First-principles data

crystal & symmetry & system & method & remark & result & measured \\
\hline
Sc$_4$Ge$_2$Sb & I-42d & - & r2SCAN & - & a 8.457 Å; unit-cell parameter c 8.306 Å & - \\
B20 NiSi & P213 & Ge substituting for Si, 1 in 16 & r2SCAN & - & a 4.478 Å; average bond length at the dopant site (7 nearest neighbors) 2.453 Å; relative change in volume per atom 0.918 % & - \\
CrRuFeGe & R3m & - & PBEsol & - & a 4.104 Å; unit-cell parameter c 10.02 Å & - \\
NbW3Se6Te2 & P3m1 & S substituting for Te (site 1 of 2), 1 in 8 & r2SCAN+rVV10 & - & a 3.387 Å; unit-cell parameter c 26.55 Å; average bond length at the dopant site (3 nearest neighbors) 2.409 Å; relative change in volume per atom -0.784 % & - \\
LaY14Zr & P4/mmm & - & r2SCAN & - & a 7.195 Å; unit-cell parameter c 10.05 Å & - \\
CaCuIn2 & Cmcm & Sr substituting for Ca, 1 in 8 & r2SCAN & - & a 4.441 Å; b-axis lattice constant 10.83 Å; unit-cell parameter c 7.440 Å; average bond length at the dopant site (13 nearest neighbors) 3.392 Å; relative change in volume per atom 1.226 % & - \\
Na2Li2RuO4 & C2/m & Zn substituting for Li, 1 in 6 & r2SCAN & not the ground state & a 10.63 Å; b-axis lattice constant 3.185 Å; unit-cell parameter c 7.653 Å; average bond length at the dopant site (4 nearest neighbors) 1.948 Å; relative change in volume per atom 1.909 % & - \\
Na$_3$GaF$_6$ & R-3 & Pb$_\text{Ga}$ defect, substitution level 1/4 & r2SCAN & - & a 5.690 Å; unit-cell parameter c 14.16 Å; average bond length at the dopant site (6 nearest neighbors) 2.208 Å; relative change in volume per atom 6.122 % & - \\
Hf5S8Se2 & P3m1 & P substituting for S (site 6 of 8), 1 in 24 & r2SCAN+D3(BJ) & - & a 3.654 Å; unit-cell parameter c 29.53 Å; average bond length at the dopant site (3 nearest neighbors) 2.534 Å; relative change in volume per atom -0.663 % & - \\
U$_3$Ga$_5$ & Cmmm & Ge$_\text{Ga}$ defect (site 2 of 3), 5% Ge doping & PBEsol & - & a 8.046 Å; b-axis lattice constant 9.063 Å; unit-cell parameter c 3.865 Å; average bond length at the dopant site (12 nearest neighbors) 2.952 Å; relative change in volume per atom 0.005 % & - \\
Ba2Au5Ag5 & Pmmm & Cs substituting for Ba (next to 12 Ag and 6 Au), 1 in 4 & r2SCAN & - & a 4.542 Å; b-axis lattice constant 5.815 Å; unit-cell parameter c 10.30 Å; average bond length at the dopant site (18 nearest neighbors) 3.640 Å; relative change in volume per atom 1.068 % & - \\
Ti$_2$RuB$_2$ & P4/mbm & - & r2SCAN & - & a 5.845 Å; unit-cell parameter c 3.185 Å & - \\
CuSbTe & Pnma & Zn substituting for Cu, 1 in 8 & r2SCAN & - & a 13.05 Å; b-axis lattice constant 4.362 Å; unit-cell parameter c 6.099 Å; average bond length at the dopant site (4 nearest neighbors) 2.659 Å; relative change in volume per atom 1.878 % & - \\
MnB & Cmcm & Sc substituting for Mn, 1 in 12 & r2SCAN & - & a 3.015 Å; b-axis lattice constant 7.770 Å; unit-cell parameter c 2.957 Å; average bond length at the dopant site (7 nearest neighbors) 2.327 Å; relative change in volume per atom 3.813 % & - \\
NbNiB & P-62m & Hf$_\text{Nb}$ defect, substitution level 1/9 & r2SCAN & - & a 5.917 Å; unit-cell parameter c 3.303 Å; average bond length at the dopant site (11 nearest neighbors) 2.576 Å; relative change in volume per atom 0.842 % & - \\
LiCuAl$_2$Se$_4$ & I-42m & Ga$_\text{Al}$ defect, substitution level 1/8 & r2SCAN & - & a 5.519 Å; unit-cell parameter c 11.62 Å; average bond length at the dopant site (4 nearest neighbors) 2.435 Å; relative change in volume per atom 0.124 % & - \\
CaPt$_2$GaSi & Cmme & Zn$_\text{Pt}$ defect (5-fold site), substitution level 1/12 & r2SCAN & doubtful: the cells may differ in a second way, such as a distortion that only some of them made, so their differences needn't come from the stated change & a 5.702 Å; b-axis lattice constant 6.223 Å; unit-cell parameter c 10.11 Å & - \\
RbMnI$_3$ & P6$_3$/mmc & Al$_\text{Mn}$ defect, substitution level 1/6 & r2SCAN & - & a 8.191 Å; unit-cell parameter c 6.928 Å; average bond length at the dopant site (6 nearest neighbors) 2.934 Å; relative change in volume per atom 0.708 % & - \\
Mg$_2$Au$_2$Ag & P4/mbm & - & r2SCAN & - & a 7.517 Å; unit-cell parameter c 3.259 Å & - \\
InGa$_3$Al$_2$As$_6$ & P1 & - & r2SCAN & - & a 4.061 Å; b-axis lattice constant 7.043 Å; unit-cell parameter c 10.74 Å & - \\
DyAgSn & P6$_3$mc & - & PBEsol & - & a 4.677 Å; unit-cell parameter c 7.356 Å; mass density 9.273 g/cm³; average distance from each atom to its closest neighbor 2.869 Å; minimum interatomic distance 2.774 Å & a = 4.683, c = 7.344 Å (Guinier X-ray powder diffraction) \\
Cu$_2$CdSiS$_2$Te$_2$ & C2 & Se$_\text{Te}$ defect, substitution level 1/8 & r2SCAN & - & a 12.22 Å; b-axis lattice constant 5.781 Å; unit-cell parameter c 5.773 Å; average bond length at the dopant site (4 nearest neighbors) 2.503 Å; relative change in volume per atom -1.401 % & - \\
BaMgAsH & P3m1 & - & r2SCAN & - & a 4.506 Å; unit-cell parameter c 5.119 Å & - \\
Zr$_5$S$_8$ & R-3m & Cl$_\text{S}$ defect (4-fold site), substitution level 1/32 & r2SCAN & doubtful: the cells may differ in a second way, such as a distortion that only some of them made, so their differences needn't come from the stated change & a 7.307 Å; unit-cell parameter c 18.06 Å; average bond length at the dopant site (4 nearest neighbors) 2.802 Å; relative change in volume per atom 1.118 % & - \\
Ga$_7$AlAsSb$_7$ & R3m & - & r2SCAN & - & a 4.305 Å; unit-cell parameter c 84.26 Å & - \\
LaCu$_2$Zn$_4$ & I4/mmm & - & r2SCAN & - & a 6.645 Å; unit-cell parameter c 5.116 Å & - \\
Co23B6 & Fm-3m & Si substituting for Co (next to 3 B), 1 in 23 & r2SCAN & - & a 10.38 Å; average bond length at the dopant site (3 nearest neighbors) 2.145 Å; relative change in volume per atom 0.318 % & - \\
C40 TiSi2 & P6222 & - & r2SCAN & - & a 4.705 Å; unit-cell parameter c 6.561 Å; mass density 4.121 g/cm³; average distance from each atom to its closest neighbor 2.564 Å; minimum interatomic distance 2.553 Å & TiSi2 (Fddd): density = 4.043 g/cm³; TiSi2 (P6422): a = 4.71, c = 6.53 Å (film, convergent-beam electron diffraction with pattern matching) \\
Fe5Co2Pd2Ni & P4/mmm & Cr substituting for Fe (next to 4 Co, 4 Fe and 4 Pd), 4% Cr & PBEsol & doubtful & a 2.641 Å; unit-cell parameter c 16.98 Å; average bond length at the dopant site (12 nearest neighbors) 2.573 Å; relative change in volume per atom -0.014 % & - \\
V$_3$Mo$_5$N$_8$ & P-3m1 & - & r2SCAN & - & a 5.627 Å; unit-cell parameter c 5.520 Å & - \\
Sr2SiCN4 & C2/m & Sb substituting for Si, 1 in 4 & r2SCAN & - & a 11.41 Å; b-axis lattice constant 4.026 Å; unit-cell parameter c 6.705 Å; average bond length at the dopant site (2 nearest neighbors) 1.899 Å; relative change in volume per atom 0.791 % & - \\
Pd$_2$Al & Pnma & Pt$_\text{Pd}$ defect (site 2 of 2), substitution level 1/16 & r2SCAN & - & a 5.419 Å; b-axis lattice constant 4.086 Å; unit-cell parameter c 7.793 Å; average bond length at the dopant site (13 nearest neighbors) 2.786 Å; relative change in volume per atom 0.095 % & - \\